In experiments on BeBr2 (Ibam), the volume is 26.77 Å³/atom (diffraction). According to r2SCAN+D3(BJ), BeBr2 (Ibam) has a volume per atom of 26.5 A^3/atom.
According to r2SCAN+D3(BJ), a 2D sheet of CdCl2 (R-3m) (3 monolayers) has an average nearest-neighbor distance ⟨dNN⟩ of 2.643 angstrom, a distance between the outermost atomic planes of 14.65 angstrom and a mean interlayer d-spacing of 5.877 angstrom.
At the rev-vdW-DF2 level, In substituting for Ge in Ti2Ta2Si3Ge (Pm) (1 in 4) (remark: doubtful: it includes the strain energy of another functional's geometry) shows a ΔE_sub of 0.90 eV.
According to WC, a RuIr(110) slab (P4/mmm) (9.6 Å slab) (remark: doubtful: it includes the strain energy of another functional's geometry) has an E_surf of 3.48 J/m^2.
According to DFT-PBEsol, a MnCo2Ge(110) slab (Fm-3m) (8.0 Å slab) has a workfunction of 4.76 eV.
According to DFT-PBE, a Sc2GaN3(10-10) slab (P-3m1) (10.8 Å slab) has an ionization energy of 4.30 eV.
At the DFT (LDA) level, Ca3AsBr3 (Pm-3m) shows an arithmetic mean of the Voigt and Reuss shear moduli of 26.75 GPa, a VRH Young's modulus of 66.45 GPa, a c11 of 104.2 GPa, a c12 of 12.29 GPa, a c44 of 18.32 GPa and a Poisson's ratio (Hill) of 0.242.
According to DFT-r2SCAN, AgCuAl3 (P3m1) has a lattice parameter along the a axis of 4.221 angstrom, a lattice constant c of 5.202 angstrom, a density of 5.222 g/cm3, an average nearest-neighbor distance ⟨dNN⟩ of 2.503 angstrom and a smallest interatomic separation of 2.458 angstrom.
According to DFT-PBEsol, the point defect As_O in SiGeN2O (P2_1) (25% As-doped) (remark: doubtful: the cell isn't fully relaxed) has a calculated width of the largest electronic gap close to EF of 1.851 eV and a calculated electronic gap between occupied and empty levels of 0.647 eV.
At the WC level, the point defect Cd_Zn (site 1 of 2) in 4H-ZnS (sublattice concentration 1/16) (remark: doubtful: it includes the strain energy of another functional's geometry) shows a ΔE_sub of 0.56 eV.
According to LDA (VWN), a 2D sheet of Janus SnSSe (2 monolayers) (remark: doubtful: it includes the strain energy of another functional's geometry) has a cleavage energy of 0.20 J/m^2.
At the DFT-PBEsol level, ordered In0.5Al0.25Ga0.25P0.75As0.25 (Cm) shows a volume per atom of 23.3 A^3/atom.
According to DFT-PBEsol, a MnCoSn(11-20) slab (P6_3/mmc) (8.6 Å slab) has an E_surf of 1.43 J/m^2.
At the DFT-PBE level, an α-AlH3(11-20) slab (8.8 Å slab) shows an EA of 4.31 eV.
According to DFT-PBE, an InBi(11-20) slab (P6_3/mmc) (8.7 Å slab) has a DOS within ~0.4 eV of EF of 0.713 states/eV per atom.
According to SCAN, the point defect Sc_Mo in a sheet of ordered W0.5Mo0.5S1.5Se0.5 (25% Sc-doped) (remark: doubtful) has an EA of 5.79 eV.
According to PBE0@PBE, a GeSi2(110) slab (C2/m) (11.1-Å-thick slab passivated with hydrogen) has a calculated bandgap of 2.43 eV.
In the lab, Al2O3 (α, R-3c) shows a formation enthalpy of -1675.7 kJ/mol. According to DFT-PBE, theta-Al2O3 (remark: doubtful: it includes the strain energy of another functional's geometry) has a heat of formation of -2.93 eV atom⁻¹.
According to DFT-PBE, the (100) surface of CaMnBi2 (P4/nmm) (6.8 Å film) (remark: not the ground state) has an average nearest-neighbor distance ⟨dNN⟩ of 2.983 angstrom, a vertical distance between the film's topmost and bottommost nuclei of 4.868 angstrom and a smallest interatomic separation of 2.665 angstrom.
According to DFT-r2SCAN, a Cd2HgSeTe2(11-20) slab (P3m1) (4.5 Å slab) (remark: doubtful: it includes the strain energy of another functional's geometry) has an E_surf of 0.19 J/m^2.
As measured, bulk Si (diamond, Fd-3m) has a smallest direct gap of 3.3 eV (300 K). According to HSE06@PBE, a diamond cubic Si(111) slab (9.5-Å-thick slab passivated with hydrogen) has a calculated Eg^dir of 2.445 eV.
According to DFT-PBE, ordered Hf0.5Zr0.5O2 (Pc) (remark: doubtful) has an average nearest-neighbor distance ⟨dNN⟩ of 2.087 angstrom.
At the DFT (LDA) level, a VCoSi(110) slab (F-43m) (11.4 Å slab) (remark: doubtful: it includes the strain energy of another functional's geometry) shows an E_surf of 3.11 J/m^2.
At the MACE-MPA-0 (machine-learned potential) level, MgZn5O6 (P31m) shows a min. optical phonon freq. at Γ (imag. as negative) of 98.82 cm⁻¹.
At the DFT-PBEsol level, As substituting for Ge (site 1 of 2) in Si2CGe (Cm) (25% As) shows a lattice parameter along the a axis of 11.33 angstrom, a b-axis length of 3.466 angstrom, a lattice constant c of 6.171 angstrom, an average bond length at the dopant site (4 nearest neighbors) of 2.383 angstrom and a volume change per atom of 0.103 %.
According to PET-OMat-S+D3(BJ) (machine-learned potential), Cd4HgTeSe4 (Cm) has a heat of formation of -0.42 eV atom⁻¹.
As measured, bulk BN (hexagonal, P63/mmc) has a band gap of 5.96 eV (indirect). According to non-SCC DFTB+LJ (tight binding), the (10-10) surface of w-BN (P63mc) (6.6 Å film) has a calculated bandgap of 3.80 eV.
According to RPBE, a W2Ni(101) slab (I4/mmm) (8.9 Å slab) has a DOS within ~0.2 eV of EF of 0.825 states/eV per atom.
At the DFT-r2SCAN level, Ti3VSi2C2 (P3m1) shows a lattice parameter along the a axis of 3.010 angstrom and a lattice constant c of 12.64 angstrom.
According to DFT-PBEsol, ordered Ba1.5Sr0.5AlNbO6 (I4mm) has a speed of sound (shear waves, polycrystal) of 4.201 km s⁻¹ and a Debye temperature from elastic constants of 597.3 K.
According to DFT-PBEsol, a TaMnGe4(100) slab (C2/m) (16.3 Å slab) has a magnetic moment per atom of 0.23 μB per atom.
According to DFT-PBEsol, the point defect Ge_Te[0] in GeTe (Cm) (biaxially strained by -1.6% in the (10-10) plane, supercell of 32 atoms, germanium-rich) has an E_f of 1.09 eV.